| formula | symmetry | system | method | remark | average volume per atom [A^3/atom] | experiment |
|---|---|---|---|---|---|---|
| bismuth oxyfluoride | R-3m | - | rVV10 | - | 15.8 | BiOF (P4/nmm): volume 14.66 Å³/atom (diffraction) |
| Cd2GeO4 | I-42d | - | PBEsol | - | 14.4 | Cd2GeO4 (Pnma): volume 13.54 Å³/atom (diffraction) |
| ZrTaSnS6 | Cm | - | r2SCAN+rVV10 | - | 22.1 | - |
| IrCuS4 | P2/m | - | PET-MAD-S 1.6 (machine-learned potential) | - | 17.8 | - |
| Mg5HgSSe5 | R3 | - | PET-MAD-S 1.6 (machine-learned potential) | - | 26.3 | - |
| K2TaBr6 | Fm-3m | +1.5% biaxial strain in the (001) plane | PBEsol | - | 31.0 | - |
| Hf2Pt2S3Se5 | P3m1 | - | PET-MAD-S 1.6+D3(BJ) (machine-learned potential) | - | 22.1 | - |
| Si7GeSn6 | Imm2 | at 2 GPa | r2SCAN | - | 25.5 | - |
| HfTi2Fe3Rh3Ga3 | Imm2 | - | PET-OMat-S (machine-learned potential) | - | 13.8 | - |
| Cu12Zn3Sn | P4/mmm | at 16 GPa | MACE-MPA-0 (machine-learned potential) | - | 11.7 | - |
| C10H10I4N2Zn | P2_1/c | - | r2SCAN+D3(BJ)-ATM | - | 15.9 | - |
| Sc3BiO7 | Cmcm | - | SevenNet-0 (machine-learned potential) | - | 12.5 | - |
| germania | Pbca | - | r2SCAN | - | 9.7 | GeO2 (P42/mnm): volume 9.22 Å³/atom (diffraction) |
| Ni2AgCu5 | Pmm2 | -3% uniaxial strain along [100] | PET-OMat-S (machine-learned potential) | - | 12.1 | - |
| NiPt3 | P4/mmm | - | PET-OMat-S (machine-learned potential) | not the ground state | 14.4 | - |
| YV2Ru3 | P4/mmm | at 9 GPa | PBEsol | - | 14.5 | - |
| W4NiGaS8 | F-43m | - | r2SCAN | - | 17.3 | - |
| SrScAg2Ga2 | P-3m1 | - | PBEsol | - | 21.5 | - |
| In3Ga2N2Sb3 | C2 | - | r2SCAN | - | 23.4 | - |
| Pb2Ti4O9F2 | C2/m | +1% biaxial strain in the (010) plane | PBEsol | - | 12.5 | - |
| TiMnTe4 | C2/m | at 6 GPa | r2SCAN+rVV10 | - | 24.0 | - |
| Ba4AgAu2Bi | R-3m | - | PBEsol | - | 32.9 | - |
| C6H16O14 | P-1 | -0.5% biaxial strain in the (001) plane | r2SCAN+D3(BJ) | - | 7.2 | unstrained C6H16O14 (P-1): volume 7.50 Å³/atom (295 K, diffraction) |
| helium | Fm-3m | at 4.5 GPa | optB86b-vdW | - | 8.8 | - |